DFT results

With DFT-r2SCAN, we obtain for Be2ZnBaO4 (P-62c) a Vzz at the Ba nucleus of -17.3 ×10²¹ V/m², a Ba-site field-gradient asymmetry parameter of 0.00, a magnitude of CQ(Ba) of 98.6 MHz, a position of the highest-frequency peak in the barium NQR spectrum of 49.3 MHz, a Vzz at the Zn nucleus of 21.9 ×10²¹ V/m² and a Zn-site field-gradient asymmetry parameter of 0.00.
Calculations on ZnRb2F6 (Fm-3m) with r2SCAN with spin–orbit coupling yield an orbital moment per Zn atom (M ∥ c) of 0.023 Bohr magnetons and a local orbital moment on Zn for spin quantisation along the a axis of 0.023 Bohr magnetons.
With DFT-r2SCAN, we obtain for Ca2RhIr3Ge4 (P-4m2) an Ir–Ge nearest-neighbor distance of 2.46 Å, a Rh–Ge nearest-neighbor distance of 2.47 Å and a Ca–Ir nearest-neighbor distance of 3.22 Å.
With DFT-r2SCAN, we obtain for SnIn2Y (I-4m2) a volume-normalized absorption cross section of a small nanosphere in water (400–700 nm) of 9.1 μm²/μm³ and a volume-normalized absorption cross section of a small nanosphere in water (700–1350 nm) of 3.6 μm²/μm³.
With DFT-r2SCAN, we obtain for ZnPd8Sb2 (Immm) an E_f of -0.42 eV/atom.
Calculations on Li3NaGe2 (Pnma) with DFT-r2SCAN yield a mean atoms-in-molecules (AIM) charge on Na of 0.79 e, a mean atoms-in-molecules (AIM) charge on Li of 0.85 e and a mean atoms-in-molecules (AIM) charge on Ge of -1.67 e.
In the lab, SmSF (P4/nmm) shows a band gap of 2.53 eV (optical absorption edge). Calculations on SmSF (P4/nmm) with DFT-HSE06 (remark: 4f levels left out) yield a calculated minimum direct energy gap of 2.14 eV.
With DFT-r2SCAN, we obtain for Au2Ti5Si2 (Cmce) an average volume of titanium atoms by Bader partitioning of 10.8 Å³, an average volume of gold atoms by Bader partitioning of 26.6 Å³ and an average volume of silicon atoms by Bader partitioning of 20.3 Å³.
Calculations on KTi3F9 (C2) with r2SCAN+U yield an E_f of -3.51 eV/atom.
With r2SCAN+U, we obtain for Rb7DyFe6O34P8 (P-1) an opposite-spin valence band edge below the VBM of 0.08 eV and an opposite-spin CBM relative to the overall CBM of 0.25 eV.
With r2SCAN+rVV10, we obtain for BiLi4Rb2Sb (Pmm2) a nearest-neighbour spacing d(Li–Li) of 2.78 Å, a Li–Sb nearest-neighbor distance of 2.79 Å, a Li–Bi nearest-neighbor distance of 2.85 Å and a Rb–Li nearest-neighbor distance of 3.54 Å.
Calculations on Pd9ScTe2 (P4/mmm) with DFT-r2SCAN yield an average volume per atom of 16.4 Å³ per atom.
With DFT-r2SCAN, we obtain for CdAg4Ge2S7 (Cc) a Pugh ratio (K/G) of 3.59, a longitudinal sound velocity vL of 3.90 km s⁻¹, a S-wave velocity VS of 1.76 km s⁻¹, an average elastic wave velocity vm of 1.98 km s⁻¹, a θD of 209 K and a minimum lattice thermal conductivity κ_min of 0.52 W/(m·K).
Calculations on K3AgF4 (I4/mmm) with r2SCAN with spin–orbit coupling yield an electronic band gap at the r2SCAN+SOC level of 2.88 eV.
With DFT-r2SCAN, we obtain for Al3Sc2Si2 (C2/m) a bulk modulus B0 of 102 GPa.
Calculations on AuAgPt2 (C2/m) with DFT-r2SCAN yield a volume-normalized absorption cross section of a small nanosphere in water (400–700 nm) of 20 μm²/μm³ and a volume-normalized absorption cross section of a small nanosphere in water (700–1350 nm) of 3.6 μm²/μm³.
With DFT-r2SCAN, we obtain for Ga2Pd4Sr (P42/mnm) an E_f of -0.69 eV/atom.
With DFT-r2SCAN, we obtain for Co3CeB2 (P6/mmm) an E_f of -0.39 eV/atom.
Calculations on VHgBr3 (P-1) with r2SCAN+U+rVV10 yield a density of states at the Fermi energy including spin-orbit interaction of 0.24 per eV per atom.
With r2SCAN shifted to the HSE06 gap, we obtain for Cs2RbKV2O7 (C2/m) a photon energy hν at the 1 per micron onset of direct absorption of 5.24 eV, a calculated offset of the absorption onset above the band gap of 0.16 eV, a photon energy hν at the 10 per micron onset of direct absorption of 5.27 eV, a direct-transition absorption coefficient α(589 nm) of 0.00 per μm and an ideal solar cell efficiency for a 0.5 μm thick absorber with direct absorption only of 0.0 %.
Calculations on the Mössbauer signal from 99Ru nuclei in RuCs2Cl6 (Fm-3m) with r2SCAN+rVV10 yield a Ru isomer shift relative to Ru metal of -0.38 mm/s, an eQV_zz(Ru) of 1.65 mm/s, a Vzz at the Ru nucleus of 21.2 ×10²¹ V/m² and a Ru-site field-gradient asymmetry parameter of 0.14.
Calculations on Mo2V2C3 (C2/m) with DFT-r2SCAN yield a stiffness coefficient c46 of 3.4 GPa.
Calculations on Sn3IrCo2Sc3 (P-62m) with DFT-r2SCAN yield a mean atoms-in-molecules (AIM) charge on Sc of 1.53 e, a mean atoms-in-molecules (AIM) charge on Co of -1.04 e, a mean atoms-in-molecules (AIM) charge on Ir of -1.61 e and a mean atoms-in-molecules (AIM) charge on Sn of -0.30 e.
Calculations on RhRu4Zr5 (P4/mmm) with DFT-r2SCAN yield an E_f of -0.73 eV/atom.